Calculated properties

ordered Sr₀.₅Ca₀.₅Ga (Amm2, No. 38) / PBEsol / formation energy -0.4 eV per atom
Ti₃Rh₂Ag (P4/mmm, No. 123) / r2SCAN+rVV10 (remark: doubtful) / density of states within about 0.2 eV of the Fermi level 0.803 states/eV per atom
Zn₃Ga (R-3m, No. 166) / HSE06 (remark: doubtful: it includes the strain energy of another functional's geometry) / formation energy 0.0 eV per atom
magnesium germanium nitride (Cm, No. 8) / LDA / mean electron effective mass 0.22 electron masses
YTi2Rh3 (P4/mmm) / PBEsol (remark: without LO-TO splitting) / highest zone-center phonon frequency 277 cm⁻¹
BaMgSb (I4/mmm, No. 139) / PBEsol / bulk modulus 35 GPa
LaYV₂O₈ (I-4, No. 82), ε_biax = -3% in the (100) plane / HSE06 / calculated smallest direct gap 4.411 eV
Pb₃MgPtTe₅ (R3m, No. 160) / r2SCAN+SOC / volume 30 Å³ per atom
YZrP2 (P4/mmm) / HSE06 (remark: doubtful: it includes the strain energy of another functional's geometry) / formation energy -1.6 eV per atom
ordered Mg₀.₅Cd₀.₅S₀.₅Te₀.₅ (P3m1, No. 156), +1% [0001] uniaxial strain, lateral dimensions fixed / optPBE-vdW / energy relative to the unstrained cell 0.541 meV/atom / uniaxial stress, positive in tension 0.711 GPa
Mo₂B₃ (Imm2, No. 44) / HSE06 / density of states within about 0.2 eV of the Fermi level 0.265 states/eV per atom / shear modulus (Hill average) 234.1 GPa / Young's modulus (Hill average) 567.1 GPa / Poisson's ratio (Hill average) 0.211 / longitudinal speed of sound in a polycrystal 9.040 km/s / transverse speed of sound in a polycrystal 5.471 km/s
ordered Ta₀.₂₅Nb₀.₇₅Ga (Cm, No. 8) / r2SCAN+SOC / volume 16 Å³ per atom
Ba₂Sr₂CuPdO₄Se₂ (I-4m2, No. 119) / PBEsol+DMFT / largest lasting moment of a d shell in the paramagnet 0.802 μB / largest instantaneous moment of a d shell 0.934 μB
Sn3S2SeTe3 (R3) / r2SCAN+rVV10 / volume 28 Å³ per atom
2H-tungsten disulfide (P6₃/mmc, No. 194) / r2SCAN+D3(BJ) (remark: doubtful: two programs disagree under rVV10) / lattice thermal conductivity along the c axis at 300 K 3.515 W/(m K) [expt.: thermal conductivity = 2.9 W/(m K) (along c, 295 K, frequency-domain thermoreflectance)]
AlBN2 (P-4m2), +1% biaxial strain in the (001) plane / r²SCAN / strain normal to the (001) plane -0.629 %
PbSnS₂ (R-3m, No. 166), ε_biax = +1.5% in the (0001) plane / PBEsol / volume 25 Å³ per atom
Sr2NF (R-3m) / MVS (remark: doubtful) / hole mass (harmonic mean over directions) 3.122 m_e
Mg₂Rh₃In (Cmmm, No. 65), uniaxially strained by -0.75% along [100] / PBEsol / density of states within about 0.2 eV of the Fermi level 0.405 states/eV per atom / energy relative to the unstrained cell 0.516 meV/atom / uniaxial stress, positive in tension -1.481 GPa
Ta5Pt (Cmmm) / PET-OMat-S (machine-learned potential) / volume 18 Å³ per atom
NaScS₂O₈ (P-3m1, No. 164) / LDA / mean electron effective mass 1.10 electron masses
MnCu (P4/mmm, No. 123) / LDA / density of states within about 0.4 eV of the Fermi level 0.858 states/eV per atom / largest spin moment on one atom 2.536 μB
MgGa2SiO6 (I4/m) / WC (remark: doubtful: it includes the strain energy of another functional's geometry) / formation energy -2.0 eV per atom
Na5Li3S4 (Pm) / PBEsol / formation energy -1.1 eV per atom
SnPbW2S8 (P1) / r2SCAN+rVV10 / density of states within about 0.4 eV of the Fermi level 0.359 states/eV per atom / shear modulus (Hill average) 14.68 GPa / Young's modulus (Hill average) 37.82 GPa / highest zone-centre vibration of the computed cell 388.9 cm⁻¹ / energy of mixing from SnWS4 and PbWS4 in the Cm structure 12.47 meV/atom / Poisson's ratio (Hill average) 0.288
WRhCu₂ (P4/mmm, No. 123) / HSE06 / bulk modulus 211 GPa
LiCd2AlSe4 (I-42m) / MN15 / calculated smallest direct gap 3.819 eV
TeSe₂ (C2, No. 5), uniaxially strained by -1% along [010] / r2SCAN+D3(BJ) / lowest optical phonon at the zone centre (negative if imaginary) 104.0 cm⁻¹
ScIn₂N₃ (P-3m1, No. 164), ε_biax = -2.25% in the (0001) plane / PBEsol (remark: doubtful) / mean electronic relative permittivity 9.310 / long-wavelength refractive index (mean over directions) 3.051
PdPt₅Fe₂ (I4/mmm, No. 139) / r²SCAN (remark: not the ground state) / formation energy -0.3 eV per atom
Ba₂ZnO₂Cl₂ (C2/m, No. 12) / PBEsol / volume 22 Å³ per atom
MgCd2Zn2Te5 (R3m) / r²SCAN / volume 32 Å³ per atom